{"formula": "AgBr2", "sg": "C2/m, #12", "xc": "r²SCAN+rVV10", "formation energy [eV per atom]": -0.30}
{"formula": "CrOCl", "sg": "Pmmn", "xc": "r²SCAN+U+rVV10", "bulk modulus [GPa]": 50, "lab value": "bulk modulus = 29 GPa (orthorhombic FeOCl-type layered ambient phase, single crystal, single-crystal x-ray diffraction in diamond anvil cell)"}
{"formula": "Li2HfB2O6", "sg": "P-3, #147", "xc": "r²SCAN+rVV10 shifted to the HSE06 gap", "onset of direct absorption at 1 per μm [eV]": 7.07, "calculated onset above band gap [eV]": 0.08, "onset of direct absorption at 10 per μm [eV]": 7.66, "direct absorption at 589 nm [per μm]": 0.00, "efficiency of an ideal solar cell 0.5 μm thick by direct absorption [%]": 0.0}
{"formula": "In4PtPd3Ba2", "sg": "P-4m2, #115", "xc": "r2SCAN", "width of hyperbolic range [eV]": 0.00, "mean interband ε2 from 800 to 2500 nm": 36}